According to PBEsol+SOC, ErFe₂Si₂ [I4/mmm, tetragonal] has a net magnetization of 0.65 μB per atom.
At the WC level, full-Heusler Co₂MnGa (biaxial ε∥ = -2%, (111) plane) shows a net magnetization of 1.02 μB per atom. Measurements on unstrained Co2MnGa (cubic Heusler, Fm-3m) find a saturation moment per atom of 1.01 μB.
At the AM05 level, Y₂Co₂Cu [Immm, orthorhombic] (with the lattice vectors of Y₂Ir₂Cu) shows a net magnetization of 0.07 μB per atom.
At the rVV10 level, CuSiS₃ [C2/m, monoclinic] shows a net magnetization of 0.10 μB per atom.
At the rev-vdW-DF2+U level, NiSnO₃ [R-3, rhombohedral] shows a net magnetization of 0.40 μB per atom.
At the PBEsol level, Cs₂CaMnBr₆ [P-3m1, trigonal] shows a net magnetization of 0.50 μB per atom.
According to PBEsol, RuSeF [P3m1, trigonal] (with the lattice vectors of RuSF) (remark: doubtful: the run may have ended in a false, metastable or unconverged electronic or spin state) has a net magnetization of 0.00 μB per atom.
At the HSE06 level, EuAg₄Sb₂ [R-3m, rhombohedral] shows a net magnetization of 1.00 μB per atom. In experiments on it, the saturation moment per atom is 0.9857 μB (trigonal CaCu4P2-type, single crystal, in a saturating field, 2 K, VSM magnetisation).
At the r2SCAN+rVV10 level, Co₇In [Fm-3m, cubic] (with the lattice vectors of Rh₇In) shows a net magnetization of 1.60 μB per atom.
According to PBEsol+SOC, Mn₂RuAl₃ [P4/mmm, tetragonal] has a net magnetization of 0.70 μB per atom.
At the PBEsol+SOC level, Sr₂Fe₂OS₂Cl₂ [I4/mmm, tetragonal] shows a net magnetization of 0.89 μB per atom.
At the LDA+U level, alpha-NaFeO₂ (remark: not the ground state) shows a net magnetization of 1.25 μB per atom. In the lab, it shows a saturation moment per atom of 1.25 μB (in a saturating field, pulsed-field magnetization to 25 T).
According to BLYP, SrIr₂O₆ [P-31m, trigonal] has a net magnetization of 0.07 μB per atom.
At the MN12-SX level, AuFe2Zn [P4/mmm] shows a net magnetization of 1.40 μB per atom.
According to B1WC, LaMnSbO₆ [P312, trigonal] has a net magnetization of 0.33 μB per atom.
According to r2SCAN+rVV10, BaIrSiO₆ [P312, trigonal] (+1% axial strain in the [11-20] direction) has a net magnetization of 0.32 μB per atom.
At the r2SCAN level, CrHfAs₂ [P-3m1, trigonal] (biaxial ε∥ = +2%, (0001) plane) shows a net magnetization of 0.00 μB per atom.
At the HSE06 level, Mg₃Co₂Ga [P4/mmm, tetragonal] (remark: doubtful: it relaxed to a cell whose proportions differ from the given one's by over 8%) shows a net magnetization of 0.60 μB per atom.
According to HSE06, LaAuCo₂ [R3m, rhombohedral] (remark: doubtful: it relaxed to a cell whose proportions differ from the given one's by over 8%) has a net magnetization of 0.87 μB per atom.
At the r2SCAN+rVV10 level, Ta₃Ni [Pm-3n, cubic] (with the lattice vectors of V₃Ni) shows a net magnetization of 0.00 μB per atom.
At the r2SCAN+D3(BJ) level, VSe2 [R-3m] (on the lattice of TaSe2) shows a net magnetization of 0.35 μB per atom.
According to PBEsol+SOC, CrRu₂Ga [Fm-3m, cubic] (with the lattice vectors of CrMn₂Ga) has a net magnetization of 0.30 μB per atom.
According to PBEsol, WVS₃Se [P3m1, trigonal] (biaxial ε∥ = +0.5%, (0001) plane) has a net magnetization of 0.12 μB per atom.
At the r2SCAN level, VPd2Zn [Fmmm] shows a net magnetization of 0.00 μB per atom.